First-principles data

Sn2PbSi2 (R3m), using the Sn2GeSi2 cell parameters
functional: PW91
DOS within ~0.2 eV of EF: 0.110 states/eV per atom

Sc2GaN3 (C2/m), under uniaxial strain of -2% in the [100] direction
functional: PET-MAD-S 1.6 (machine-learned potential)
strain energy: 5.274 meV atom⁻¹
uniaxial normal stress (compression negative): -7.960 GPa

bismuth antimonide (R3m)
functional: SCAN
lowest zone-center optical phonon frequency (negative if imaginary): 65.74 cm-1

BaPbZrNbO6 (F-43m)
functional: SevenNet-l3i5 (machine-learned potential)
heat of formation: -2.56 eV per atom

Y2GeSiO7 (C2/m)
functional: PET-OMAD-S (machine-learned potential)
atomic volume: 13.5 Å³/atom

Ba2LaTaO6 (C2/m), +1% biaxial strain in the (001) plane
functional: DFT (PBEsol)
directionally averaged hole effective mass (harmonic mean): 1.579 m0
strain energy: 1.594 meV atom⁻¹
average of the two in-plane principal stresses (tension taken as positive): 1.728 GPa

CsCl-type TaRu
functional: rSCAN
atomic volume: 15.7 Å³/atom
experiment: volume 16.19 Å³/atom (diffraction)

Ga2SbPAs2 (I-4m2), using the Ga2AlPAs2 cell parameters
functional: DFT (PBEsol)
⟨dNN⟩: 2.370 angstrom
average of the 4 shortest interatomic distances from the Sb site: 2.652 angstrom

Mn2AsCl (P4mm), under biaxial strain of +2.4% in the (001) plane, other dimensions fixed
functional: DFT-LDA
remark: doubtful
DOS within ~0.4 eV of EF: 0.381 states/eV per atom

PbHgTe2 (R3m), (0001)-plane biaxial strain: +2.4%
functional: PBE+D3(BJ)
electron effective mass: 0.25 m0

CrMoN2 (P-3m1), P-3m1 site ordering, fraction of unlike pairs = 25%
functional: DFT (PBE)
remark: doubtful: the cells may differ in a second way, such as a distortion that only some of them made, so their differences needn't come from the stated change
calculated density: 7.986 g/cc
⟨dNN⟩: 2.075 angstrom

BaSrZrTiO6 (Pmm2), under biaxial strain of +4.5% in the (001) plane, other dimensions fixed
functional: r2SCAN meta-GGA
remark: doubtful
minimum first-shell distance around O: 1.785 angstrom

MnZnO2 (Cm)
functional: rigid-ion Morse (force field)
remark: doubtful: it relaxed to a cell whose proportions differ from the given one's by over 8%
arithmetic mean of the Voigt and Reuss shear moduli: 27.30 GPa
VRH-averaged elastic modulus E: 75.76 GPa
νH: 0.388
longitudinal sound velocity vl (polycrystalline): 5.466 km s⁻¹
polycrystalline transverse sound velocity: 2.342 km s⁻¹
elastic-constant Debye temperature TD: 337.7 K

gallium monosulfide (P-6m2)
functional: PBE0
calculated Eg (direct): 3.293 eV
experiment: GaS (P63/mmc): smallest direct gap 2.83 eV (single crystal, 298 K, E0 reflection peak at zone centre, possibly excitonic, same for both polarizations)

cubic calcium zirconium trioxide (Pm-3m)
functional: RPBE
calculated Eg (direct): 3.632 eV

Ce2AsO2 (I4/mmm)
functional: SCAN
remark: doubtful: it includes the strain energy of another functional's geometry
heat of formation: -3.01 eV per atom

silicon(IV) oxide (P6_322), (0001)-plane biaxial strain: +2.4%
functional: SevenNet-0+D3(BJ) (machine-learned potential)
remark: without LO-TO splitting
highest phonon wavenumber at q = 0 (without LO–TO splitting): 1229 cm-1
experiment: unstrained SiO2 (P42/mnm): highest zone-centre phonon 966.2 cm⁻¹ (Raman)

NbMoCSi (Pmm2)
functional: SevenNet-0 (machine-learned potential)
atomic volume: 13.4 Å³/atom

LiInO2 (P41212)
functional: optB88-vdW
directionally averaged hole effective mass (harmonic mean): 1.217 m0

Bi2VO5 (Cmc2_1)
functional: PBE+U
atomic volume: 16.0 Å³/atom

CPb3 (Pm), under uniaxial strain of -2.4% in the [100] direction
functional: DFT (PBEsol)
longest C bond length in the first coordination shell: 2.289 angstrom
mean transverse strain ε_trans: 0.807 %

Li2PbSn (P4/mmm), under uniaxial strain of +3% in the [110] direction
functional: vdW-DF-cx
lowest zone-center optical phonon frequency (negative if imaginary): -26.18 cm-1

TiPd2Hg (Fm-3m), on the lattice of TiPd2Zn
functional: MS2
calculated band gap: 0.00 eV

Co7Pd3 (P3m1)
functional: MEAM (force field)
bulk modulus B: 233 GPa